DFT results

Task: estimate the r2SCAN+rVV10 result for CaTl₄Br₆ in P4/mnc.
Answer: net spin moment 0.00 μ_B/atom

Task: estimate the r2SCAN+rVV10 result for CuNa₄O₄ in Cmcm.
Answer: volume per atom 13.6 Å³ per atom

Q: What does DFT (PBE) give for CuHgSBr in Pmma?
A: The ΔEf is -0.29 eV atom⁻¹.

In the lab, CuYS2 (Pnma) shows a volume of 21.06 Å³/atom (diffraction).
Q: What does r2SCAN+rVV10 give for CuYS₂ in Pnma?
A: The volume per atom is 20.5 Å³ per atom.

Q: What does r2SCAN+rVV10 give for ScMgAgS₃ in Imm2?
A: The volume per atom is 18.6 Å³ per atom.

Task: estimate the PBEsol+DMFT at 600 K result for Cs2LiCrBr6 in P-3m1.
Answer: relative spectral weight of the magnetic ions at the poorer edge of that gap 60 %

Task: estimate the HSE06 hybrid DFT result for NOI in Pnma.
Answer: theoretical energy gap 1.81 eV

Q: What does r2SCAN+rVV10 give for Re₃Mo₃Hf in P-6m2?
A: The volumetric mass density is 14.98 g/cm3, the energy above the convex hull of competing phases is 129 meV atom⁻¹, the crystal binding energy relative to isolated atoms is 7.03 eV atom⁻¹ and the density of states at the Fermi level is 0.97 per eV per atom.

Task: estimate the DFT (PBE) result for Li₃RbBr₄ in Pmn2₁.
Answer: ΔEf -1.59 eV atom⁻¹

Task: estimate the r2SCAN+rVV10 result for AgCs₃Cl₄ in C2.
Answer: ΔEf -1.91 eV atom⁻¹

Q: What does r2SCAN meta-GGA give for Fe₃TiZr₂Si₃ in Ima2?
A: The bulk modulus B is 146 GPa.

Task: estimate the r2SCAN+U result for BeAl2VO6 in Pnma.
Answer: volume per atom 8.6 Å³ per atom

Q: What does r2SCAN meta-GGA give for BeMgO₂ in Pna2₁?
A: The shear modulus of elasticity is 81.1 GPa and the E is 209 GPa.

Q: What does r2SCAN meta-GGA give for Ni₃V₂Si in R-3m?
A: The volume per atom is 11.7 Å³ per atom.

Experiment gives Ba(OH)2(H2O) (phase not stated) a formation enthalpy of -299 kcal/mol, or -1.621 eV/atom (298 K).
Q: What does DFT (PBEsol) give for Ba(OH)₂·H₂O in Pm?
A: The ΔEf is -1.58 eV atom⁻¹.

Q: What does r2SCAN meta-GGA give for Al₃MnLa in I-4m2?
A: The net spin moment is 0.78 μ_B/atom.